Computed values

We ran MS2 on Fe2Ga (Cmmm) and found that its DOS within ~0.4 eV of EF is 0.517 states/eV per atom and its largest local magnetic moment (spin contribution) is 2.229 μB. When Li2PbHfSe4 (Pmm2) (at 1 GPa) is calculated with DFT (LDA) (remark: doubtful: the gap is so narrow that the bands may be inverted), the reciprocal of the direction-averaged inverse hole effective mass is 0.411 m₀. We ran DFT (LDA) on ordered Sn0.5Ge0.5S (Pmn21) (remark: without LO-TO splitting) and found that its top zone-centre optical mode is 303 cm⁻¹. As measured, unstrained BP (F-43m) has a shear modulus of 136 GPa, a Young's modulus of 324 GPa and a Poisson's ratio of 0.19. As measured, unstrained BP (cubic, F-43m) has a C11 of 315 GPa (single crystal, 298 K). As measured, unstrained BP (zincblende, F-43m) has a C12 of 100 GPa (298 K, Brillouin scattering) and a C44 of 160 GPa (298 K, Brillouin scattering). We ran MACE-MPA-0 (machine-learned potential) on BP (F-43m) (on the lattice of BAs) and found that its Voigt–Reuss–Hill shear modulus is 76.72 GPa, its Hill-averaged Young's modulus is 181.1 GPa, its elastic stiffness c11 is 171.4 GPa, its elastic stiffness c12 is 55.83 GPa, its elastic stiffness c44 is 92.72 GPa and its ν (Hill average) is 0.180. We ran DFT-PBEsol on ordered PtGe0.5Si0.5 (Pmn21) (under biaxial strain of +3% in the (001) plane, other dimensions fixed) and found that its calculated band-gap energy is 0.00 eV. When HfO2 (Fm-3m) is measured, the volume is 11.15 Å³/atom (diffraction). We ran DFT-PBE on c-hafnium dioxide and found that its atomic volume is 11.0 Å^3/atom. When V4CN3 (Pm-3m) (uniaxial strain ∥ [001]: -2.4%) is calculated with DFT-PBEsol (remark: doubtful), the energy difference ΔE with respect to the unstrained lattice is 12.12 meV atom⁻¹. We ran DFT-PBE on ordered GeS0.2Se0.2Te0.6 (Cm) (uniaxial strain ∥ [010]: +1%) (remark: doubtful) and found that its reciprocal of the direction-averaged inverse hole effective mass is 0.193 m₀. In experiments on unstrained HgTe (zincblende, F-43m), the band gap is 0.0 eV (298 K, zero-gap, direct). We ran HSE06@PBE on cinnabar mercury(II) telluride (in the CdTe lattice) and found that its calculated smallest direct gap is 0.927 eV. We ran DFT-PBE on cubic magnesium fluorozirconate (20 GPa) and found that its lowest zone-center optical phonon frequency (negative if imaginary) is -151.2 cm⁻¹ and its average ε∞ is 2.068. When Sr3LaTaAl3O12 (Amm2) is calculated with vdW-DF-C09, the formation energy is -3.46 eV/atom. We ran DFT-HSE06 on Ba3SnTi2O9 (P4/mmm) and found that its calculated band-gap energy is 3.10 eV. When lutetium orthotantalate (LuTaO4) (P-4m2) is calculated with GW (G0W0@PBE) (remark: doubtful), the calculated band-gap energy is 2.30 eV. As measured, Si (P63/mmc) has a band gap of 1.2 eV (4-layer polytype, optical transmission). We ran DFT-PBE on hexagonal diamond elemental silicon (P63/mmc) and found that its calculated band-gap energy is 0.45 eV. When ordered Ga0.75Al0.25N (P3m1) is calculated with DFT-PBE, the atomic volume is 11.6 Å^3/atom. When Ga4NAs3 (Cmmm) (on the lattice of In4NAs3) is calculated with DFT-PBE, the average nearest-neighbor distance ⟨dNN⟩ is 2.422 Å and the ⟨dNN⟩ (Ga site, 6-fold coordination) is 2.798 Å. When La2CdS4 (Fd-3m) is calculated with MACE-MPA-0 (machine-learned potential), the formation energy is -1.66 eV/atom. When a 2D sheet of PtMoSe3Te is calculated with HSE06@PBE (remark: doubtful), the ionization energy is 5.63 eV. In experiments on SrTiO3 (cubic perovskite, Pm-3m) at ambient pressure, the band gap is 3.2 eV. We ran GW (G0W0@PBE) on tausonite (strontium titanium oxide) (7.5 GPa) and found that its calculated band-gap energy is 3.43 eV. When ordered Hf0.5Ti0.5GeSi (F222) (-0.8% (010) biaxial strain) is calculated with CHGNet 0.3.0 (machine-learned potential), the energy difference ΔE with respect to the unstrained lattice is 1.051 meV atom⁻¹ and the ⟨σ∥⟩ (tension positive) is -1.384 GPa. We ran MACE-MPA-0+D3(BJ) (machine-learned potential) on Mo2S3Te (P-6m2) (+2% biaxial strain in the (0001) plane) and found that its atomic volume is 19.6 Å^3/atom. When Ga2AlN3 (P63mc) is calculated with SevenNet-0 (machine-learned potential), the atomic volume is 11.3 Å^3/atom. When Ca3CdO4 (Cmmm) (uniaxial strain ∥ [100]: -1.5%) is calculated with PET-OMAD-S (machine-learned potential), the atomic volume is 13.2 Å^3/atom. When a 2D sheet of Zn2NBr (in-plane strain: -1%, biaxial) is calculated with HSE06@PBE, the calculated band-gap energy is 1.79 eV.